Benchmark for YbAlO3 (Pnma)

Band gap: calculated: hybrid DFT (HSE06) 4.58 eV; DFT (r2SCAN) 0.78 eV | expt.: 5.0 eV (optical gap, 295 K, optical absorption edge)
Net moment: calculated: hybrid DFT (HSE06) 0.2 μB/atom; DFT (r2SCAN) 0.2 μB/atom | expt.: 0.76 μB (saturation moment per atom, 2 K, angle-dependent magnetisation at 5 T)